Co3Ru in P-6m2; PBEsol; mass density 10.31 g/cm³; average nearest-neighbor distance 2.447 angstrom; a-axis lattice constant 2.551 angstrom; cell parameter along the c axis 7.939 angstrom; mean distance d_avg of the 12 nearest atoms from the Ru site 2.537 angstrom
Ge₂H₄O₂SSe in Pc, at 2 GPa; rVV10; calculated lowest direct band-gap energy E_dir 2.420 eV
C₂LaRu in Cmcm, +4.5% shear strain between [001] and [100]; MACE-MPA-0 (machine-learned potential); strain energy per atom 8.756 meV/atom; shear stress component 4.254 GPa
TiPd2Co in P4/mmm, on the lattice of HfPd2Co; MS2 (remark: doubtful); mean density of states in a window of roughly ±0.2 eV centred on E_F 0.407 states/eV per atom; mean Fermi velocity ⟨v_F⟩ 2.856 10⁵ m/s; electron spin polarization in an energy window around E_F -83.83 %; max. atomic spin moment m_s 1.587 μ_B
Nb₄W in I4/m; r2SCAN; mass density 10.54 g/cm³; average nearest-neighbor distance 2.801 angstrom; a-axis lattice constant 7.336 angstrom; cell parameter along the c axis 3.253 angstrom; mean distance d_avg of the 8 nearest atoms from the W site 2.801 angstrom
NiO₆V₂ in Cmmm; r2SCAN; V/N 10 Å³ per atom [measured: NiO6V2 (P-1): volume = 10.88 Å³/atom (diffraction)]
NbS₂ in Fmm2; rev-vdW-DF2; V/N 19 Å³ per atom
F₅MgSb in Immm; r2SCAN; V/N 15 Å³ per atom